Compound & Symmetry & System & Theory & Remark & Result & experiment \\
\hline
SbSO & I4/mmm, tetragonal & ε_[110] = -1%, uniaxial & HSE06 & doubtful & theoretical smallest valence-to-conduction band gap at the same k-point 1.218 eV & - \\
B3P2Sb & Imm2 & at 6 GPa & LDA & - & theoretical smallest valence-to-conduction band gap at the same k-point 0.768 eV & - \\
ScGaO3 & R32, rhombohedral & - & HSE06 & - & theoretical smallest valence-to-conduction band gap at the same k-point 5.787 eV & - \\
AuAlSe2 & P4_2/m, tetragonal & - & HSE06 & - & theoretical smallest valence-to-conduction band gap at the same k-point 4.089 eV & - \\
CdZn3Te4 & R3m, rhombohedral & - & GW (G₀W₀@r2SCAN) & - & theoretical smallest valence-to-conduction band gap at the same k-point 2.031 eV & - \\
CsRbK2Cl4 & P2/m, monoclinic & - & DSH & - & theoretical smallest valence-to-conduction band gap at the same k-point 8.766 eV & - \\
Ag2O3 & Fdd2, orthorhombic & ε_[001] = +1.5%, uniaxial & vdW-DF2 & - & theoretical smallest valence-to-conduction band gap at the same k-point 0.272 eV & - \\
InAl2N3 & Imm2, orthorhombic & (001)-plane biaxial strain: +3.6%, cell clamped out of plane & revPBE0 & - & theoretical smallest valence-to-conduction band gap at the same k-point 3.356 eV & - \\
CsCaP & P4/nmm, tetragonal & - & r2SCAN & - & theoretical smallest valence-to-conduction band gap at the same k-point 2.117 eV & - \\
Ga3BP4 & R3m & - & WC & - & theoretical smallest valence-to-conduction band gap at the same k-point 0.762 eV & - \\
Cd2SnSiN4 & I-4 & on the lattice of Zn2SnSiN4 & r2SCAN & - & theoretical smallest valence-to-conduction band gap at the same k-point 1.833 eV & - \\
O & Cmcm & - & HSE06+D3 & - & theoretical smallest valence-to-conduction band gap at the same k-point 2.277 eV & - \\
Ba2SrPbPt2O6 & Cm, monoclinic & +0.8% (010) biaxial strain & HSE06 & - & theoretical smallest valence-to-conduction band gap at the same k-point 2.130 eV; energy relative to the unstrained structure 1.166 meV/atom; average of the two in-plane principal stresses (tension taken as positive) 1.380 GPa & - \\
MgCdSTe & P3m1, trigonal & ε_[0001] = -0.5%, uniaxial & HSE06 & - & theoretical smallest valence-to-conduction band gap at the same k-point 1.567 eV; energy relative to the unstrained structure 0.134 meV/atom; stress along the uniaxial loading direction (positive for tension) -0.289 GPa & - \\
CdZnSe2 & P63mc & on the lattice of HgZnSe2 & mBJ & - & theoretical smallest valence-to-conduction band gap at the same k-point 2.068 eV & unstrained CdZnSe2 (alloy, F-43m): band gap 2.1 eV (experimental value quoted from Adachi's 2009 compilation) \\
Cs2YbCl4 & I4/mmm, tetragonal & +0.75% (001) biaxial strain & HSE06 & - & theoretical smallest valence-to-conduction band gap at the same k-point 2.775 eV; energy relative to the unstrained structure 0.541 meV/atom; average of the two in-plane principal stresses (tension taken as positive) 0.299 GPa & - \\
Ag2HgCl2Br2 & C2, monoclinic & [001]–[010] shear strain: +2.25% & r2SCAN & - & theoretical smallest valence-to-conduction band gap at the same k-point 1.602 eV & - \\
Cd2ZnSe3 & Cmc21 & on the lattice of Cd2ZnS3 & LDA & - & theoretical smallest valence-to-conduction band gap at the same k-point 0.861 eV & unstrained Cd2ZnSe3 (alloy, P63mc): band gap 1.99 eV (295 K, photoluminescence) \\
Ruddlesden-Popper Sr2TiO4 & I4/mmm, tetragonal & [100]–[001] shear strain: +1.5% & HISS & - & theoretical smallest valence-to-conduction band gap at the same k-point 4.425 eV & - \\
Na2MgZrSe4 & P2/m & +1% biaxial strain in the (010) plane, other dimensions held & HSE12 & - & theoretical smallest valence-to-conduction band gap at the same k-point 1.766 eV & - \\
NaZn2GaO4 & I-42m & +2% biaxial strain in the (110) plane, other dimensions held & HSE06 & - & theoretical smallest valence-to-conduction band gap at the same k-point 3.228 eV & - \\
Mg3BN3 & P63/mmc & - & DD-r2SCANH & - & theoretical smallest valence-to-conduction band gap at the same k-point 3.528 eV & - \\
In2BP3 & I-4m2, tetragonal & - & HSE06@PBE & - & theoretical smallest valence-to-conduction band gap at the same k-point 1.056 eV & - \\
LT-ZrMo2O8 & - & uniaxial [010] strain of +2%, laterally clamped & optB88-vdW & - & theoretical smallest valence-to-conduction band gap at the same k-point 3.317 eV & - \\
Mg3Pb4S7 & R-3m, rhombohedral & ε_[0001] = +2.25%, uniaxial & HSE06 & - & theoretical smallest valence-to-conduction band gap at the same k-point 1.483 eV & - \\
Mg2Zn3O5 & I4/mmm, tetragonal & - & HSE06 & - & theoretical smallest valence-to-conduction band gap at the same k-point 4.549 eV & Zn0.6Mg0.4O (alloy, wurtzite, P63mc): optical gap 4.35 eV (film, 298 K, approximate, excitonic absorption edge, barrier layers, optical transmittance) \\
KClF6 & R-3 & +2.25% uniaxial strain along [11-20], other dimensions held & HSE06 & - & theoretical smallest valence-to-conduction band gap at the same k-point 4.442 eV & - \\
AuGaSe2 & P4_2/m, tetragonal & +2% (110) biaxial strain & HSE06 & - & theoretical smallest valence-to-conduction band gap at the same k-point 3.753 eV & - \\
RbH2PO3S & Cm, monoclinic & - & HSE06 & - & theoretical smallest valence-to-conduction band gap at the same k-point 5.922 eV & - \\
KInO2 & P6_3/mmc, hexagonal & - & AK13 & - & theoretical smallest valence-to-conduction band gap at the same k-point 3.809 eV & - \\
Ga2GeS & I-42d, tetragonal & under 4 GPa & HSE06 & - & theoretical smallest valence-to-conduction band gap at the same k-point 1.863 eV & - \\
AgAlCl4 & I-4, tetragonal & - & HSE06 & - & theoretical smallest valence-to-conduction band gap at the same k-point 5.508 eV & - \\